[PBE+D3(BJ)] Si4GeC3 (space group P-43m), neutral C-on-Si antisite, 32-atom cell, from the pure elements (remark: doubtful: it includes the strain energy of another functional's geometry): formation energy = 3.3 eV
[DFT-PBE] orthorhombic ordered Sn₀.₅Ge₀.₅O₂ (space group Cmmm), neutral vacant Ge site, 24-atom cell: net spin moment of the cell = 3.998 μB, largest spin moment on one atom = 0.345 μB
[DFT-r2SCAN] (112̄0)-oriented rhombohedral ordered In₀.₅Ga₀.₅As surface (space group R3m), 10.6 Å film (remark: doubtful: it includes the strain energy of another functional's geometry): surface energy = 0.6 J/m2
[DFT-PBEsol] monoclinic niobium diarsenide (NbAs₂) (space group C2/m): lattice constant a = 9.338 Å, lattice constant b = 3.363 Å, lattice constant c = 7.772 Å, β of the conventional cell = 119.4 ° [observed: a = 9.354, b = 3.381, c = 7.799 Å (on the paper's own axes)]
[DFT-PBEsol] rhombohedral BiFeO3 (space group R3c): theoretical widest gap near the Fermi level = 0.831 eV, theoretical gap between filled and empty levels = 0.831 eV
[DFT-PBEsol] cubic LAH (LiAlH₄) (space group P4̄3m), (1 1 0)-oriented surface, 5.7 Å film: theoretical smallest direct gap = 4.666 eV
[DFT-r2SCAN] Ca2SeTe (space group R3m), (11-20) surface, 4.7 Å film: mean distance to the nearest neighbour = 2.798 Å, distance between the film's outermost nuclei = 3.012 Å, shortest distance between two atoms = 2.735 Å
[PET-OMAD-S (machine-learned potential)] monoclinic Sc₃InGa₂N₆ (space group C2/m): shear modulus (Hill average) = 97.45 GPa, Young's modulus (Hill average) = 250.0 GPa, highest zone-centre vibration of the computed cell = 631.0 cm⁻¹, energy of mixing from ScInN2 and ScGaN2 in the R-3m structure = 21.35 meV/atom, Poisson's ratio (Hill average) = 0.283, longitudinal speed of sound in a polycrystal = 7.294 km/s